crystal, space group, system, functional, remark, result, measured
TaPt2Al3, P4/mmm, -, HSE, -, density of states within about 0.2 eV of the Fermi energy 0.260 states/eV per atom, -
ZnPbSi4N2, "P-6m2, no. 187", -, r2SCAN+rVV10, -, density of states within about 0.2 eV of the Fermi energy 0.360 states/eV per atom, -
LaSO, "Cmce, no. 64", under biaxial strain of -3.6% in the (010) plane, r²SCAN, -, strain energy 28.80 meV atom⁻¹; average in-plane stress (σ_xx + σ_yy)/2 (tensile > 0) -6.700 GPa, -
Zr2WAl, P4/mmm, -, GGA-PBEsol, -, theoretical electronic band gap 0.00 eV, -
Fe4Ni5Pt, "Amm2, no. 38", -, PET-OMat-S (machine-learned potential), -, "Voigt–Reuss–Hill shear modulus 83.20 GPa; Hill Young's modulus E_H 215.5 GPa; polycrystalline Poisson's ratio ν (Hill average) 0.295; speed of sound (longitudinal, polycrystalline) 5.317 km s⁻¹; polycrystalline shear wave velocity 2.866 km s⁻¹; Θ_D (elastic) 419.9 K", -
Sr2MnBr6, "R-3, no. 148", with the lattice vectors of Ca2MnBr6, vdW-DF-C09, -, magnetization M 0.56 μB/atom, -
C7H9NO2Se, "P1, no. 1", -, HSE06+BSE, -, lowest direct exciton binding energy 1.682 eV; E_X (lowest bright state) 4.119 eV; n(589 nm) with excitonic effects 1.858, -
ordered Hf0.5Zr0.5S1.75Se0.25, "P3m1, no. 156", -, r²SCAN, -, theoretical lowest direct bandgap 1.345 eV, -
Co5Pb, "Cmmm, no. 65", -, LDA, -, density of states within about 0.2 eV of the Fermi energy 1.193 states/eV per atom; spin polarization P close to the Fermi level -47.05 %; largest single-site spin moment (m_max) 1.371 Bohr magnetons, -
YNiAu4, "F-43m, no. 216", with the lattice vectors of YPdAu4, WC, -, theoretical electronic band gap 0.00 eV, -
TiNbMo5, Fmm2, -0.5% uniaxial strain along [010], r²SCAN, -, mean atomic volume 16.1 Å³/atom, -
TiNi2, "Immm, no. 71", -, SevenNet-l3i5 (machine-learned potential), doubtful: it relaxed to a cell whose proportions differ from the given one's by over 8%, lowest ω_opt(Γ) (< 0 if imaginary) 193.6 cm-1, -
ZrMoGaC, "P3m1, no. 156", -, GGA-PBEsol, -, theoretical electronic band gap 0.00 eV, -
beta-silver molybdate, -, -, LDA, -, theoretical lowest direct bandgap 1.818 eV, "optical gap = 3.38 eV (the highest of five samples, the lowest being 3.30 eV, at an unstated temperature, by diffuse reflectance, on a powder)"
C8H6BrN3O2, P-1, -2.4% biaxial strain in the (001) plane, r2SCAN+rVV10, -, theoretical electronic band gap 3.05 eV, -
Pt4NiGa, "Cmmm, no. 65", antiferromagnetic order between adjacent (110) planes, GGA-PBEsol, -, magnetization M 0.00 μB/atom, -